Computed values

compound & symmetry & theory & V/N [Å3/atom] & measured \\
\hline
orthorhombic lithium thiogallate & No. 43 & GGA-PBEsol & 20.1 & LiGaS2 (Pna21): volume = 20.01 Å³/atom (diffraction) \\